Computed values

[GGA-PBEsol] lithium hexafluorosilicate in P-31m, no. 162: C33 = 162.6 GPa, C44 = 36.75 GPa, Poisson's ratio (Voigt–Reuss–Hill average) = 0.235, polycrystalline longitudinal sound velocity = 6.195 km s⁻¹, isotropic aggregate V_S = 3.644 km s⁻¹, θ_D from elastic constants = 574.2 K
[r²SCAN] Pd2CuAl3 in P-3m1, no. 164: ρ_ab (phonon-limited, 300 K) = 6.380 micro-ohm cm, c-axis electron-phonon resistivity at room temperature = 9.142 micro-ohm cm, EPC constant λ = 0.284, electron MFP at room temperature = 19.00 nm
[SCAN+rVV10] ZnCuSi in F-43m, no. 216: mean density of states in a window of roughly ±0.2 eV centred on E_F = 0.282 states/eV per atom, average v_F = 11.10 10⁵ m/s
[r²SCAN] KAgSe in P63/mmc: atomic volume = 27.3 Å³ per atom [experimental value: KAgSe (P4/nmm): volume 25.84 Å³/atom (diffraction)]